First-principles data

Compound & Symmetry & System & Method & Volume [Å³/atom] & experiment \\
\hline
Pb6Sn2Se3Te5 & Amm2 & +1% biaxial strain in the (001) plane & PET-OMat-S (machine-learned potential) & 33 & - \\
Rb$_{6}$Cl$_{5}$Br & Cmmm & - & PBEsol & 30 & - \\
yttrium orthotantalate & P-4m2 & at 3 GPa & PW91 & 11 & YTaO4 (P2/c) at ambient pressure: volume = 12.25 Å³/atom (diffraction) \\
BaSb$_{2}$ & P2$_{1}$/m & - & PET-OMat-S (machine-learned potential) & 36 & - \\
LaH$_{2}$F & P6/mmm & -1% uniaxial strain along [11-20] & WC & 17 & - \\
Sn2GeSiO8 & C2 & -3% uniaxial strain along [100] & PBEsol & 15 & - \\
Sn$_{5}$C$_{3}$ & Pm & at 3 GPa & PBEsol & 18 & - \\
CdMn$_{2}$Ti$_{2}$Ge$_{7}$ & I-4m2 & - & PBE & 17 & - \\